DFT results

With GW (G₀W₀@PBE), we obtain for tetragonal BiOI (P4/nmm) a computed band gap of 2.4 eV. In experiments on it, the band gap is 1.71 eV (powder, optical absorption edge).
Calculations on InAuO (Cmme) with DFT-PBEsol yield a computed band gap of 0.0 eV.
Calculations on Mn3ZnN (Pm-3m, cubic) (-1% (001) biaxial strain) with DFT-PBEsol yield a computed band gap of 0.0 eV.
With DFT-PBE, we obtain for CdZn4S4Se (R3m) a computed band gap of 1.4 eV.
With rSCAN, we obtain for HfGe2Si3N8 (C2, monoclinic) a computed band gap of 2.6 eV.
Calculations on Ga6AsN5 (P31m, trigonal) with r2SCAN+rVV10 yield a computed band gap of 1.2 eV.
Calculations on Ru4Pb3Si (R3) with SCAN yield a computed band gap of 0.0 eV.
With DFT-HSE06, we obtain for beta-BiI (C2/m) (+4.5% biaxial strain in the (001) plane, other dimensions held) a computed band gap of 0.9 eV. When BiI (C2/m) is measured, the band gap is 0.14 eV (ARPES on cleaved).
Calculations on Pb3CGe2 (P3m1) with DFT-PBEsol yield a computed band gap of 0.0 eV.
Calculations on AsTaF8 (Cmmm, orthorhombic) with DFT-r2SCAN yield a computed band gap of 3.0 eV.
Calculations on HfSnS4 (P-3m1, trigonal) with GW (G₀W₀@PBE) yield a computed band gap of 1.8 eV.
With PBE0@PBE, we obtain for aluminum orthotantalate (AlTaO4) (C2/m, monoclinic) a computed band gap of 6.7 eV.
With HSEsol, we obtain for CdHgSSe (R3m, rhombohedral) a computed band gap of 0.7 eV.
Calculations on BaPbTi2O6 (Pmm2, orthorhombic) with PBEsol+U yield a computed band gap of 2.3 eV.
Calculations on Fe2CoPt (Pmmm, orthorhombic) with WC yield a computed band gap of 0.0 eV.
Calculations on BaSrZr2O6 (P4/mmm, tetragonal) (+2% (001) biaxial strain) with DFT-PBEsol yield a computed band gap of 3.0 eV.
Calculations on SnGeO4 (Cmmm, orthorhombic) (uniaxial strain ∥ [100]: +4.5%) with HSE06@PBE yield a computed band gap of 2.5 eV.
Calculations on HfPdTe4 (P2/m, monoclinic) with DFT-PBE yield a computed band gap of 0.0 eV.
Calculations on a sheet of GeAsSe (+3% biaxial strain in its plane) with HSE06+D3(BJ) yield a computed band gap of 2.5 eV.
Calculations on MgHgH3F (Amm2) (at 2 GPa) with HSEsol yield a computed band gap of 1.0 eV.
Calculations on rock-salt HfN (Fm-3m) (+1.5% biaxial strain in the (001) plane) with DFT-PBE yield a computed band gap of 0.0 eV. Experiment gives unstrained HfN (Fm-3m) a band gap of 0 eV (a metal, no gap).
With DFT-PBE, we obtain for InGaAl2P4 (Cm, monoclinic) a computed band gap of 1.6 eV.
With DFT-PBEsol, we obtain for MnPt2Ni9 (P-3m1, trigonal) a computed band gap of 0.0 eV.
With GW (G₀W₀@PBE), we obtain for Sr3AsSb (Pm-3m, cubic) a computed band gap of 0.6 eV.